When Al$_{3}$Ni$_{2}$Ru in P$\bar{3}$m1, No. 164 is calculated with SevenNet-l3i5 (machine-learned potential), the volume per atom is 12.5 A^3/atom. We ran DFT-r2SCAN on wurtzite MgS in P63mc and found that its volume per atom is 22.7 A^3/atom. When MgS (Fm-3m) is measured, the volume is 17.61 Å³/atom (diffraction). We ran DFT-PBEsol on Au$_{5}$Pt in C2/m, No. 12 and found that its volume per atom is 16.6 A^3/atom. When P$_{2}$Rh$_{2}$Y in P4/nmm, No. 129 is calculated with DFT-PBEsol, the volume per atom is 15.7 A^3/atom. When Ga$_{4}$InP$_{5}$ in Cm, No. 8 is calculated with DFT-PBEsol, the volume per atom is 21.1 A^3/atom. When Al$_{5}$As$_{2}$N$_{2}$P in Imm2, No. 44 is calculated with DFT-PBEsol, the volume per atom is 16.3 A^3/atom. When InN$_{5}$Sc$_{2}$Y$_{2}$ in Immm, No. 71 is calculated with AM05, the volume per atom is 12.8 A^3/atom. When Au$_{3}$Mo$_{4}$O$_{12}$ in Im$\bar{3}$, No. 204 (-1% biaxial strain in the (001) plane) is calculated with DFT-r2SCAN, the volume per atom is 11.8 A^3/atom.